crystal, symmetry, system, measured, method, remark, result
Ca3B2O6, R-3c, -, formation enthalpy -3429.1 kJ/mol (298 K), r2SCAN meta-GGA, -, energy of formation -3.15 eV/atom
Cu3Sr2O5, Cmmm, -, -, r2SCAN meta-GGA, -, density 5.63 g/cm³; energy above competing phases 7 meV/atom; cohesive energy 4.65 eV/atom
D019 Ir3W, -, (10-13) face, -, r2SCAN+rVV10, -, work function 5.01 eV
Ta3Al2C, P4132, pH: 7, -, "a Pourbaix diagram (r2SCAN, with tabulated energies of ions and oxides)", -, "driving force to decompose in water at pH 7 and 1.23 V 7.95 eV per atom; share of its atoms other than O and H that dissolve or leave as gas at pH 7 and 1.23 V 17 %; volume of the solids with oxygen that it turns into at pH 7 and 1.23 V, over its own 1.8"
Zn5Au5Nd2, Pmmm, (013) face, -, r2SCAN meta-GGA, -, surface energy 1.07 J/m2
Nb3SiTe6, Pnma, -, -, r2SCAN+D4, -, bulk modulus 37 GPa
Cs4MgF6, R-3c, (10-11) surface, -, r2SCAN+rVV10, -, surface energy 0.42 J/m2
β-ZnP2, P21/c, Cr on P's site, -, "r2SCAN, against HSE06's band edges", -, "defect's donor level, below the conduction-band bottom 1.13 eV; defect's acceptor level, above the valence-band top 0.65 eV; defect's deepest level, from the nearer band edge 0.65 eV"
Ca11PbO12F12, P1, -, -, HSE06 hybrid DFT, -, computed band gap 5.28 eV
8H-SiC, -, Co substitutional on Si, -, "r2SCAN, against HSE06's band edges", -, "defect's donor level, below the conduction-band bottom 1.30 eV; defect's acceptor level, above the valence-band top 1.79 eV; defect's deepest level, from the nearer band edge 1.30 eV; peak of the defect's emission 1.08 eV; defect's classical barrier to capture 1.09 eV"
SrAg6O4, Pnna, -, -, r2SCAN meta-GGA, -, shear modulus 16 GPa; Young's modulus 44 GPa
PbPtS, P213, (100) surface, -, r2SCAN meta-GGA, perhaps lowered by a distortion, surface energy 0.70 J/m2